{"formula": "Cd2MgSe3", "sg": "Cmc2_1", "xc": "r2SCAN meta-GGA", "electronic permittivity by r2SCAN": 5.48}
{"formula": "chalcopyrite As2BeGe", "xc": "r2SCAN meta-GGA", "electronic permittivity by r2SCAN": 11.08}
{"formula": "GaGeO3", "sg": "P-31m", "xc": "r2SCAN meta-GGA", "electronic permittivity by r2SCAN": 3.73}
{"formula": "tin(II) oxide (SnO)", "sg": "Cmce", "xc": "r2SCAN meta-GGA", "electronic permittivity by r2SCAN": 7.26}
{"formula": "scheelite-type calcium molybdenum oxide", "sg": "I4_1/a", "xc": "r2SCAN meta-GGA", "electronic permittivity by r2SCAN": 3.65}
{"formula": "ilmenite-type CuVO3", "sg": "R-3", "xc": "r2SCAN meta-GGA", "electronic permittivity by r2SCAN": 18.10}
{"formula": "magnesium dioxide (MgO2)", "sg": "Pa-3", "xc": "r2SCAN meta-GGA", "electronic permittivity by r2SCAN": 2.85}
{"formula": "chalcopyrite AgGaSe2", "sg": "I-42d", "xc": "r2SCAN meta-GGA", "electronic permittivity by r2SCAN": 7.68, "measured": "electronic permittivity = 6.8 (298 K)"}
{"formula": "Ca2O3Sr", "sg": "P-3m1", "xc": "r2SCAN meta-GGA", "electronic permittivity by r2SCAN": 3.54}
{"formula": "tetragonal silver indium disulfide", "xc": "r2SCAN meta-GGA", "electronic permittivity by r2SCAN": 6.61}
{"formula": "ilmenite-type magnesium metastannate", "sg": "R-3", "xc": "r2SCAN meta-GGA", "electronic permittivity by r2SCAN": 3.56}
{"formula": "AlInP2", "sg": "P-4m2", "xc": "r2SCAN meta-GGA", "electronic permittivity by r2SCAN": 8.34}
{"formula": "In3S6Sc", "sg": "R-3", "xc": "r2SCAN meta-GGA", "electronic permittivity by r2SCAN": 7.71}
{"formula": "MgSnSb2", "sg": "I-42d", "xc": "r2SCAN meta-GGA", "electronic permittivity by r2SCAN": 11.92}
{"formula": "AgC3O3N2H3S", "sg": "P2_1/c", "xc": "r2SCAN meta-GGA", "electronic permittivity by r2SCAN": 3.05}
{"formula": "Cd4Se3Te", "sg": "I-42m", "xc": "r2SCAN meta-GGA", "electronic permittivity by r2SCAN": 6.83}
{"formula": "monoclinic hafnium molybdate", "sg": "C2/c", "xc": "r2SCAN meta-GGA", "electronic permittivity by r2SCAN": 4.47}
{"formula": "CdO5Zn4", "sg": "I-4m2", "xc": "r2SCAN meta-GGA", "electronic permittivity by r2SCAN": 5.17}
{"formula": "La3O6Sc", "sg": "Ia-3", "xc": "r2SCAN meta-GGA", "electronic permittivity by r2SCAN": 4.15}
{"formula": "BiGaO3", "sg": "Pcca", "xc": "r2SCAN meta-GGA", "electronic permittivity by r2SCAN": 4.77}
{"formula": "O12Ti3W2", "sg": "Pbcn", "xc": "r2SCAN meta-GGA", "electronic permittivity by r2SCAN": 4.47}
{"formula": "chalcopyrite MgSiP2", "sg": "I-42d", "xc": "r2SCAN meta-GGA", "electronic permittivity by r2SCAN": 7.71, "measured": "electronic permittivity = 7.423 (single crystal, in the basal plane, ellipsometry)"}
{"formula": "AsCd2Ge2P3", "sg": "C2", "xc": "r2SCAN meta-GGA", "electronic permittivity by r2SCAN": 11.54}
{"formula": "Sc2GeO5", "sg": "C2/c", "xc": "r2SCAN meta-GGA", "electronic permittivity by r2SCAN": 3.77}